PW91+SOC predicts that C$_{2}$K$_{2}$Pt in P$\bar{3}$m1 has a CBM effective mass of 0.25 m_e. DFT (LDA) gives GaIn$_{2}$P$_{3}$ in P3m1 (+1.5% uniaxial strain along [0001]) a CBM effective mass of 0.06 m_e. DFT-PBEsol gives Au$_{3}$In$_{2}$ in P$\bar{3}$m1 (+1% biaxial strain in the (0001) plane) an electronic DOS in a window of about ±0.2 eV centered on the Fermi energy of 0.297 states/eV per atom. MACE-MPA-0 (machine-learned potential) gives Al$_{5}$As$_{2}$P$_{3}$ in R3m (+1% uniaxial strain along [0001]) an energy difference ΔE with respect to the unstrained lattice of 0.946 meV/atom and a uniaxial normal stress (compression negative) of 1.398 GPa. PBE0 predicts that Ge$_{3}$Si$_{5}$ in C2/c has a calculated E$_{g}$^dir of 1.949 eV. mBJ predicts that AlBiO$_{3}$ in R3m (-1.5% biaxial strain in the (0001) plane) has a CBM effective mass of 0.35 m_e. DFT-r2SCAN predicts that Ge$_{2}$SeTe in Cm (+2% biaxial strain in the (010) plane) has a volume of 27 Å³ per atom. DFT-PBEsol predicts that a sheet of InGaS2 (remark: doubtful) has an ionization energy of 6.2 eV. rev-vdW-DF2 predicts that O$_{3}$SrTi in Amm2 has a volume of 12 Å³ per atom. In experiments on O3SrTi (Pm-3m), the volume is 11.85 Å³/atom (diffraction). r2SCAN+rVV10 gives Ge$_{4}$S$_{2}$Se$_{3}$Sn in R3m (+2% biaxial strain in the (10-10) plane) an energy difference ΔE with respect to the unstrained lattice of 3.203 meV/atom and a mean in-plane normal stress in the tension-positive convention of 1.130 GPa. B3LYP gives zinc-blende CdSe in F$\bar{4}$3m (+1.5% uniaxial strain along [001]) a calculated E$_{g}$^dir of 1.524 eV. Measurements on unstrained CdSe (sphalerite, F-43m) find a band gap of 1.7 eV (300 K, direct). DFT-PBE predicts that BiLi$_{2}$NbO$_{6}$ in R3 (R3 order with 23% unlike pairs) (remark: doubtful: it includes the strain energy of another functional's geometry) has an enthalpy of formation of -1.7 eV per atom. DFT-PBE gives PbHgSSe in P3m1 a density ρ of 6.425 g cm⁻³, a mean distance to the closest neighbouring atom of 2.733 Å, a unit-cell parameter a of 4.444 Å, a lattice constant c of 23.52 Å and an avg. NN distance at the Hg site (4 neighbors) of 2.703 Å. DFT-PBE predicts that HfBrCl in P4/nmm has a volume of 22 Å³ per atom. PET-OMAD-S (machine-learned potential) predicts that Ge$_{2}$MgO$_{6}$Zn in R3 (on the lattice of MgZnSn2O6) has a compression modulus of 32 GPa. DFT-PBEsol gives MoO$_{5}$Zr in Pm (-2% biaxial strain in the (010) plane) (remark: doubtful) a CBM effective mass of 0.85 m_e.